Computed values

r2SCAN+U predicts that vacancy-ordered double perovskite Cl₆Cs₂Hf has a V/N of 32.1 Å³/atom.

r2SCAN+U gives monoclinic Co₂Fe₂HfMnO₈ (space group C2/m, No. 12) a V/N of 11.5 Å³/atom.

r²SCAN predicts that tetragonal Er₂Ge₂Mg (space group P4/mbm, No. 127) has a V/N of 21.6 Å³/atom.

r²SCAN predicts that Hf2Re3Rh (space group P63/mmc) has a V/N of 16.8 Å³/atom.

In experiments on Ba2S3Zn (Pnma), the volume is 26.74 Å³/atom (diffraction). HSEsol predicts that orthorhombic Ba₂S₃Zn (space group Cmcm, No. 63) has a V/N of 28.3 Å³/atom.

In experiments on AuCs (Pm-3m), the volume is 38.60 Å³/atom (293 K, diffraction). GGA-PBE gives hexagonal AuCs (space group P6₃/mmc, No. 194) a V/N of 51.2 Å³/atom.

As measured, CrO2 (P42/mnm) has a volume of 9.50 Å³/atom (diffraction). GGA-PBE predicts that tetragonal CrO₂ (space group I4/m, No. 87) has a V/N of 11.8 Å³/atom.

r2SCAN+D4 predicts that monoclinic Cl₂S (space group P2₁, No. 4) has a V/N of 26.8 Å³/atom.

r2SCAN+U predicts that AgFeOF2 (space group Ima2) has a V/N of 11.9 Å³/atom.

r2SCAN+U predicts that MnCl2 (space group I-42d) has a V/N of 28.2 Å³/atom.

As measured, Au2PrSi2 (I4/mmm) has a volume of 18.87 Å³/atom (diffraction). GGA-PBE predicts that tetragonal Au₂PrSi₂ (space group I4/mmm, No. 139) has a V/N of 19.5 Å³/atom.

r²SCAN predicts that orthorhombic Rh₄Si₇Y₄ (space group Cmcm, No. 63) has a V/N of 17.7 Å³/atom.

r²SCAN predicts that orthorhombic AsHo₂Se₂Th (space group Immm, No. 71) has a V/N of 24.6 Å³/atom.

r²SCAN gives MoCr4GaSi2 (space group I4/mcm) a V/N of 13.8 Å³/atom.

r2SCAN+rVV10 predicts that orthorhombic BeEuS₄Si (space group I222, No. 23) has a V/N of 20.8 Å³/atom.

r2SCAN+rVV10 gives rhombohedral Rh₂SbTe₂ (space group R3m, No. 160) a V/N of 22.8 Å³/atom.

r²SCAN gives tetragonal Ca₂Co₄GaSi₃ (space group P4mm, No. 99) a V/N of 15.2 Å³/atom.

HSE gives monoclinic Be₂H₅K (space group C2/c, No. 15) a V/N of 11.2 Å³/atom.

HSE gives Rb2CuAuBr6 (space group C2/m) a V/N of 35.5 Å³/atom.

r2SCAN+rVV10 gives Sr2PoBr2 (space group P-3m1) a V/N of 35.8 Å³/atom.

In the lab, LiSbSr (Pnma) shows a volume of 27.29 Å³/atom (diffraction). r2SCANh predicts that orthorhombic LiSbSr (space group Pnma, No. 62) has a V/N of 27.5 Å³/atom.

r²SCAN gives Y2Rh3Ir2B4 (space group Fmmm) a V/N of 13.6 Å³/atom.

r²SCAN gives monoclinic CaIn₂LuRh₂ (space group P2₁/m, No. 11) a V/N of 21.0 Å³/atom.

r2SCAN+U predicts that tetragonal CrCs₂F₆V (space group I4/mmm, No. 139) has a V/N of 16.3 Å³/atom.